Calculated properties

formula & space group & system & measured & functional & remark & ω$_{max}$(Γ) [cm⁻¹] \\
\hline
Cd1 O7 Si2 Sn1 & C2, no. 5 & - & - & MACE-MPA-0 (machine-learned potential) & without LO-TO splitting & 1027 \\
Hf$_{2}$TiNbO$_{8}$ (hafnium titanium niobium oxide) & P2/m, no. 10 & - & - & SevenNet-l3i5 (machine-learned potential) & without LO-TO splitting & 738 \\
InAl2Sb3 & P3m1 & +0.5% uniaxial strain along [1-100] & - & PBE & without LO-TO splitting & 308 \\
PbSnP2 & R3m & +3% biaxial strain in the (0001) plane & - & PBE+D3(BJ) & without LO-TO splitting & 356 \\
ordered Sn$_{0.25}$Si$_{0.75}$ & R3m, no. 160 & - & - & SevenNet-0 (machine-learned potential) & without LO-TO splitting & 398 \\
SnSi5 & Amm2 & - & - & PBE & without LO-TO splitting & 485 \\
TiSi2-type RuAl$_{2}$ & - & uniaxially strained by +1% along [100] & - & PET-MAD-S 1.6 (machine-learned potential) & without LO-TO splitting & 461 \\
ZrAgZnC$_{2}$ (zirconium silver zinc carbide) & I$\bar{4}$m2, no. 119 & -1.6% (001) biaxial strain & - & PET-OMAD-S (machine-learned potential) & without LO-TO splitting & 654 \\
silicon carbide (SiC) & P3m1, no. 156 & - & SiC (3-layer polytype, F-43m): highest zone-centre phonon 795 cm⁻¹ (Raman) & PBE & without LO-TO splitting & 888 \\
O7 Si2 Sn1 Zn1 & C2, no. 5 & - & - & MACE-MPA-0 (machine-learned potential) & without LO-TO splitting & 1094 \\
ordered SnGe$_{0.5}$Si$_{1.5}$N$_{4}$ & Pm, no. 6 & - & - & SevenNet-l3i5 (machine-learned potential) & without LO-TO splitting & 957 \\
ordered Hg$_{0.5}$Zn$_{0.5}$S$_{0.875}$Se$_{0.125}$ & P3m1, no. 156 & uniaxially strained by -4.5% along [0001] & - & PBE & without LO-TO splitting & 326 \\
cadmium(II) fluoride (CdF$_{2}$) & - & ultrathin sheet, +3.2% uniaxial strain along the shortest lattice vector & - & RPBE & without LO-TO splitting & 307 \\
Ta2MoLi & Fm-3m & - & - & PBE & without LO-TO splitting & 454 \\
Al1 As4 B1 Ga2 & P3m1, no. 156 & uniaxially strained by -4.5% along [1$\bar{1}$00] & - & GFN1-xTB (tight binding) & without LO-TO splitting & 599 \\
Sn-Al compound SnAl$_{2}$ & P$\bar{3}$m1, no. 164 & - & - & PBEsol & without LO-TO splitting & 284 \\
trigonal Te & P3121 & - & highest zone-centre phonon 141 cm⁻¹ (Raman at room temperature) & PBEsol+D3(BJ) & without LO-TO splitting & 128 \\
boron nitride (BN) & - & ultrathin sheet, ε$_{biax}$ = -1% in plane & - & PET-OMat-S (machine-learned potential) & without LO-TO splitting & 1393 \\
ordered Ge$_{0.5}$Si$_{0.5}$O$_{2}$ & Cmmm, no. 65 & +1.6% (001) biaxial strain & - & LDA & without LO-TO splitting & 869 \\
wurtzite lithium bromide & P6$_{3}$mc, no. 186 & - & LiBr (Fm-3m): highest zone-centre phonon 171 cm⁻¹ (film, 295 K, far-infrared transmission minimum) & PBE & without LO-TO splitting & 323 \\
ordered Ba$_{0.5}$Ca$_{0.5}$TiO$_{3}$ & Imm2, no. 44 & - & - & PBEsol & without LO-TO splitting & 800 \\
ordered W$_{0.5}$Mo$_{0.5}$S$_{1.25}$Se$_{0.75}$ & P3m1, no. 156 & +2.4% (0001) biaxial strain & - & rVV10 & without LO-TO splitting & 407 \\
ordered Sn$_{0.125}$Si$_{0.875}$ & Pm, no. 6 & -0.75% (100) biaxial strain & - & GFN1-xTB (tight binding) & without LO-TO splitting & 474 \\
germanium(IV) sulfide (GeS$_{2}$) & P4$_{2}$/nmc, no. 137 & -4.5% equibiaxial strain in (001), other strain components zero & - & PBE+D3(BJ) & without LO-TO splitting & 482 \\
Hf1 Pt1 S2 Se2 & Pm, no. 6 & under +4.5% shear between [010] and [100] & - & r2SCAN+rVV10 & without LO-TO splitting & 333 \\
hafnium germanate (HfGeO$_{4}$) & Pmmm, no. 47 & - & - & PBE & without LO-TO splitting & 856 \\
Ir$_{3}$Si (iridium silicide) & Pm$\bar{3}$m, no. 221 & in the unit cell of Ni$_{3}$Si & - & SevenNet-l3i5 (machine-learned potential) & without LO-TO splitting & 355 \\
ordered Mg$_{0.5}$Cd$_{0.5}$Se & R3m, no. 160 & +0.5% (10$\bar{1}$0) biaxial strain & - & PBE & without LO-TO splitting & 266 \\
HfTa$_{3}$C$_{4}$ (hafnium tantalum carbide) & Pm$\bar{3}$m, no. 221 & +3% (111) biaxial strain & - & PBE & without LO-TO splitting & 616 \\
wurtzite GaN & P63mc & at 7.5 GPa & GaN (P63mc) at ambient pressure: highest zone-centre phonon 692 cm⁻¹ (300 K, inelastic x-ray scattering) & SevenNet-0 (machine-learned potential) & without LO-TO splitting & 653 \\
As4 Ga6 N1 P1 & Pmm2, no. 25 & - & - & PET-OMat-S (machine-learned potential) & without LO-TO splitting & 535 \\
hexagonal-diamond germanium & - & under uniaxial strain of +2.4% in the [11$\bar{2}$0] direction, other dimensions fixed & unstrained Ge (4-layer polytype, P63/mmc): highest zone-centre phonon 299 cm⁻¹ (powder, Raman) & PBE & without LO-TO splitting & 266 \\